PET-MAD (a learned potential that was trained on r²SCAN), at its own relaxed structure and not DFT's gives L12 ScPt$_3$ [Pm$\bar{3}$m] a mean atomic volume of 15.8 Å³/atom. Experimentally, ScPt3 (Pm-3m) has a volume of 15.50 Å³/atom (diffraction).
r²SCAN+D3 predicts that orthorhombic LiFePO$_4$ [Pnma] (remark: D3 may have made this false; in its own antiferromagnetic order) has a magnetization M of 0.00 μ_B/atom. Experiment gives it a saturation moment per atom of 0.6286 μB (orthorhombic olivine, single crystal, in a saturating field, 5 K, pulsed-field magnetization).
rev-vdW-DF2 gives PdPb2 [I4/mcm] a formation energy per atom of -0.19 eV/atom.
BEEF-vdW gives Th3P4-type La$_3$Se$_4$ a formation energy per atom of -2.03 eV/atom. When La3Se4 (I-43d) is measured, the formation enthalpy is -1340 kJ/mol, or -1.984 eV/atom (298 K).
optB86b-vdW gives cubic TiNiSb (titanium nickel antimonide) [F$\bar{4}$3m] a formation energy per atom of -0.50 eV/atom.
revTPSS gives B-type Sm$_2$O$_3$ a mean atomic volume of 15.0 Å³/atom. As measured, it has a volume of 14.97 Å³/atom (diffraction).
r2SCAN meta-GGA predicts that delafossite CuCrO$_2$ has a mean atomic volume of 10.8 Å³/atom. Measurements on CuCrO2 (R-3m) find a volume of 10.91 Å³/atom (diffraction).
vdW-DF-cx gives marcasite-type FeSe$_2$ a theoretical bandgap of 0.34 eV. Experiment gives it a band gap of 1.0 eV (orthorhombic).
DFT (PBE) predicts that C14 LaOs$_2$ has a formation energy per atom of -0.04 eV/atom.
B3LYP predicts that BaHgS2 [Pmc21] has a theoretical E$_g$^dir of 2.35 eV.
DFT (PBEsol) predicts that Ti$_3$AlC$_2$ MAX phase has an a of 3.050 angstrom and a lattice parameter c of 18.502 angstrom. Measurements on Ti3AlC2 (P63/mmc) find a = 3.075, c = 18.567 Å (312 MAX phase, hexagonal, 300 K, powder XRD).
DFT (PBEsol) gives filled skutterudite CeFe4P12 [Im-3] an a of 7.703 angstrom. In experiments on CeFe4P12 (Im-3), a = 7.792 Å (filled skutterudite, X-ray diffraction).
DFT (PBE) gives monoclinic Ca$_4$GdO(BO$_3$)$_3$ [Cm] a second-order elastic constant C$_{33}$ of 153 GPa, a second-order elastic constant C$_{44}$ of 29.9 GPa and a second-order elastic constant C$_{66}$ of 49.1 GPa.
B3LYP predicts that cubic LaB$_6$ (lanthanum boride) [Pm$\bar{3}$m] has a bulk modulus B$_0$ of 175 GPa. When it is measured, the bulk modulus is 170 GPa (200 K, from elastic constants).
optB86b-vdW predicts that LiBH4 [Pnma] has a mean atomic volume of 8.4 Å³/atom.
r2SCAN meta-GGA gives crocoite (PbCrO$_4$) an a of 6.799 angstrom, a b-axis lattice constant of 7.435 angstrom, a lattice parameter c of 8.736 angstrom and an angle between the a and c axes of 127.11 °. In the lab, it shows b = 7.406 Å (4.5 K, time-of-flight neutron powder diffraction, on the paper's own axes).
DFT (PBE) predicts that TlCuSe2 [I-42d] has a formation energy per atom of -0.23 eV/atom. In experiments on TlCuSe2 (I-42d), the formation enthalpy is -97.91 kJ/mol (298 K, EMF).
vdW-DF-cx predicts that demicheleite-(Br) (BiSBr) [Pnma] has a mean atomic volume of 26.7 Å³/atom. As measured, it has a volume of 26.00 Å³/atom (diffraction).
PBE0 gives monoclinic YCl$_3$ (yttrium chloride) [C2/m] an a of 6.964 angstrom, a b-axis lattice constant of 12.052 angstrom, a lattice parameter c of 7.123 angstrom and an angle between the a and c axes of 108.22 °. In experiments on it, a = 6.92, b = 11.94, c = 6.44 Å (diffraction, on the paper's own axes).
evGW0 gives monoclinic Ba$_2$B$_6$O$_9$(OH)$_4$ [P2$_1$] (on the r2SCAN structure) a theoretical bandgap of 9.04 eV.
LAK predicts that cubic PbF$_2$ (lead fluoride) [Fm$\bar{3}$m] (remark: without LO-TO splitting) has a highest Γ-point phonon frequency of 247 1/cm. As measured, it has a highest zone-centre phonon of 257 cm⁻¹ (300 K, Raman scattering).
r2SCAN meta-GGA gives CoTiO3 [R-3] a spin moment of cobalt of 2.52 μ_B. In the lab, it shows an ordered moment of 3.08 μB (for Co, at 1.5 K, by neutron diffraction, on a powder).
HSE06+D3 gives rock-salt KBr [Fm$\bar{3}$m] a theoretical bandgap of 5.76 eV. Experimentally, it has a band gap of 7.4 eV (rock salt, mostly low-temperature values).
r2SCAN meta-GGA predicts that IrSe2 [Pnma] has a formation energy per atom of -0.42 eV/atom.